Formula	Symmetry	System	Theory	Mean atomic volume [Å3/atom]	experiment
SbTe<sub>2</sub>	P3m1, trigonal	-	r²SCAN+D4	33.2	-
Ag<sub>2</sub>BiCu<sub>4</sub>O<sub>8</sub>	Cmmm, orthorhombic	-	DFT (r2SCAN)	12.9	-
Hf6NTe2	P21212	no spin	DFT (r2SCAN)	22.3	-
NaCaYMgCo<sub>3</sub>Si<sub>3</sub>	P4/nmm, tetragonal	-	r²SCAN+rVV10	18.5	-
Mg4Rh5Hg2	P4/mmm	-	DFT (r2SCAN)	16.3	-
Pd2CuB	Cmcm	-	DFT (r2SCAN)	12.2	-
ScAl<sub>3</sub>C<sub>3</sub>	P6<sub>3</sub>/mmc, hexagonal	-	DFT (r2SCAN)	11.6	volume 11.68 Å³/atom (diffraction)
In8Bi	P-31m	-	r²SCAN+rVV10	26.6	-
Ti<sub>9</sub>Pt<sub>2</sub>C<sub>8</sub>	R-3m, rhombohedral	-	DFT (r2SCAN)	11.1	-
Pa<sub>5</sub>Co<sub>22</sub>Sn<sub>3</sub>	P3m1, trigonal	-	DFT (r2SCAN)	14.3	-
Pb<sub>3</sub>Ti<sub>2</sub>O<sub>7</sub>	Cmc2<sub>1</sub>, orthorhombic	-	HSE06+D3	13.3	-
KCaReO5	P4/nmm	-	DFT (r2SCAN)	18.1	-
CsAlTe<sub>2</sub>	I-42d, tetragonal	-	r²SCAN+rVV10	38.9	-
Bi<sub>3</sub>Ge<sub>5</sub>PoO<sub>15</sub>(BO<sub>3</sub>)	P1, triclinic	-	r²SCANh	14.6	-
Sc<sub>2</sub>Rh<sub>3</sub>Hg<sub>2</sub>	P4/mmm, tetragonal	-	DFT (r2SCAN)	18.4	-
Ca2Cu6P5	I4/mmm	-	DFT (r2SCAN)	15.0	-